Computed values

Task: estimate the B3PW91 result for tetragonal CdSr2O3 in I4/mmm, #139 (at a pressure of 16 GPa).
Answer: computed band gap 3.65 eV

Task: estimate the GGA-PBEsol result for rhombohedral SnCd4Te5 in R3m, #160.
Answer: volume 36.0 Å³/atom

Q: What does r²SCAN give for orthorhombic MoTiNb2 in Cmm2, #35?
A: The computed band gap is 0.00 eV.

Q: What does r2SCAN+SOC give for rhombohedral In7NAs6 in R3m, #160 (remark: doubtful: it includes the strain energy of another functional's geometry)?
A: The energy of formation is -0.24 eV/atom.

Task: estimate the GGA-PBEsol result for wurtzite ZnO (+1.5% [0001]/[11-20] shear strain).
Answer: lowest optical phonon at the zone centre (negative if imaginary) 94.56 cm⁻¹, mean lattice thermal conductivity at 300 K 47.31 W/(m K), lattice thermal conductivity across the c axis at 300 K 45.06 W/(m K), lattice thermal conductivity along the c axis at 300 K 51.83 W/(m K) and mean lattice thermal conductivity at 300 K with a single isotope of each element 52.59 W/(m K)
Experimentally, unstrained ZnO (P63mc) has a thermal conductivity of 0.6 W/(cm K), a thermal conductivity of 42 W/(m K) (in the basal plane, 295 K, time-domain thermoreflectance) and a thermal conductivity of 54 W/(m K) (single crystal, along c, 300 K).

Task: estimate the r²SCAN result for orthorhombic Nb4CN3 in Cmm2, #35.
Answer: density 8.031 g/cm³, mean distance to the nearest neighbour 2.230 Å, lattice constant a 5.729 Å, lattice constant b 5.957 Å, lattice constant c 5.158 Å and mean distance from the Nb site to its 6 nearest neighbours 2.238 Å

Q: What does r²SCAN give for Zn2SnGeN4 in I-4 (+0.5% uniaxial strain along [001])?
A: The volume is 12.4 Å³/atom.

Q: What does HSE06+BSE give for rhombohedral PbCaAg2Cl6 in R3, #146?
A: The binding energy of the lowest direct exciton is 0.744 eV and the refractive index at 589 nm with excitons is 2.071.

Task: estimate the HSE result for Ba2MgTe2Cl2 in I4/mmm.
Answer: computed smallest direct gap 2.599 eV

Q: What does GGA-PBEsol give for orthorhombic SnZnAuTi in Pmmm, #47?
A: The bulk modulus is 124 GPa.

Task: estimate the r2SCAN-L result for rhombohedral Al3InP2As2 in R3m, #160 (-1% (0001) biaxial strain).
Answer: volume 22.5 Å³/atom

Task: estimate the PET-OMat-S (machine-learned potential) result for MgTiCuIn in P4mm.
Answer: volume 17.9 Å³/atom